Within hybrid DFT (HSE06), Cd7S3SeTe3 [R3m] is found to have a formation enthalpy of -0.7 eV atom⁻¹.

Within r2SCAN+D3(BJ), Sn2S2SeTe [P3m1] is found to have a unit-cell parameter a of 3.802 Å, a unit cell dimension c of 12.43 Å, a ρ_calc of 5.419 g/cc, a nearest-neighbor distance averaged over all atoms of 2.676 Å, a shortest center-to-vertex distance in the Sn coordination polyhedron of 2.613 Å and a maximum first-shell bond length around tin of 2.895 Å.

Within DFT (r2SCAN), rhombohedral NbV2C2 [R-3m] is found to have a density of states within about 0.2 eV of the Fermi energy of 0.494 states/eV per atom, a Drude ħω_p (rms average over x, y and z) of 4.770 eV, an in-plane Drude plasma frequency of 4.710 eV, an intraband plasma frequency ωp (E ∥ c) of 4.887 eV, an orientation-averaged ρλ product of 10.27 10⁻¹⁶ Ω m² and a bulk resistivity × MFP, basal plane of 10.45 10⁻¹⁶ Ω m².

Within DFT (r2SCAN), HgZn7S6Te2 [P3m1] (+2% biaxial strain in the (0001) plane) is found to have an average volume per atom of 23 Å³/atom.

hexagonal RbYS2 [P63/mmc] (+2.25% (10-10) biaxial strain) was studied in r2SCAN-L, where its average volume per atom equals 28 Å³/atom. When unstrained RbYS2 (R-3m) is measured, the volume is 26.95 Å³/atom (302 K, diffraction).

Within DFT (PBEsol), orthorhombic MgCd2Zn3Se6 [Pmm2] is found to have an average volume per atom of 25 Å³/atom.

rhombohedral Pt3SiGe4 [R3m] was studied in hybrid DFT (HSE06), where its average volume per atom equals 19 Å³/atom.

orthorhombic HfTaZn [Fmmm] was studied in hybrid DFT (HSE06), where its average volume per atom equals 18 Å³/atom.

cubic CaGa2O4 [Fd-3m] was studied in DFT (LDA), where its harmonic average of the effective mass of holes over crystal directions equals 3.352 m_0, its G_Hill equals 42.45 GPa, its Young's modulus E in the Hill approximation equals 117.7 GPa, its elastic stiffness c11 equals 194.3 GPa and its elastic stiffness c12 equals 160.4 GPa.

Within DFT (PBEsol), monoclinic AlIn2Te2S2 [Cm] is found to have a density of states within about 0.2 eV of the Fermi energy of 0.299 states/eV per atom.

Within r2SCAN+D4, tetragonal Mg2Cd3Te5 [I-4m2] is found to have a low-frequency dielectric constant of 9.

Within hybrid DFT (HSE06), orthorhombic ZrTi2HfO8 [Cmmm] is found to have a calculated minimum direct band gap of 3.916 eV.

Within SevenNet-0 (machine-learned potential), SrYAl4 [I-4m2] is found to have a formation enthalpy of -0.3 eV atom⁻¹.

Within HISS, tetragonal NaTbO2 [I41/amd] (+0.5% (001) biaxial strain) is found to have a calculated energy gap of 6.0 eV.

BeCdZn2S4 [I-42m] was studied in hybrid DFT (HSE06), where its formation enthalpy equals -1.0 eV atom⁻¹.

Within HISS, Sc2SnSb [R-3m] is found to have an average volume per atom of 25 Å³/atom.

monoclinic Ti3Nb2AlRu6 [C2/m] was studied in WC, where its density of states within about 0.4 eV of the Fermi energy equals 0.503 states/eV per atom.

hexagonal TiP [P-6m2] was studied in MACE-MPA-0 (machine-learned potential) (remark: without LO-TO splitting), where its maximum zone-center phonon frequency (no LO-TO splitting) equals 266 1/cm.

Within hybrid DFT (HSE06), monoclinic LaGaSe2 [P21] is found to have a calculated energy gap of 1.1 eV.

Within PET-OMat-S (machine-learned potential), tetragonal HfTiIn [P4/nmm] (remark: without LO-TO splitting) is found to have a maximum zone-center phonon frequency (no LO-TO splitting) of 200 1/cm.

Within rSCAN, tetragonal Ge4SeTe3 [P4/mmm] is found to have a formation enthalpy of 0.0 eV atom⁻¹.

monoclinic Zr2V2CN [P2/m] was studied in SG4, where its formation enthalpy equals -0.9 eV atom⁻¹.

Within DFT (PBEsol), rhombohedral HgBe3S3Se [R3m] ([11-20] axis strained uniaxially by +1%) is found to have an E(ε) − E(0) of 0.532 meV per atom and a σ_uniaxial (tensile > 0) of 0.983 GPa.

Within DFT (r2SCAN), monoclinic In3AlNP3 [Cm] ([001]–[010] shear strain: +1.8%) (remark: without LO-TO splitting) is found to have a maximum zone-center phonon frequency (no LO-TO splitting) of 491 1/cm.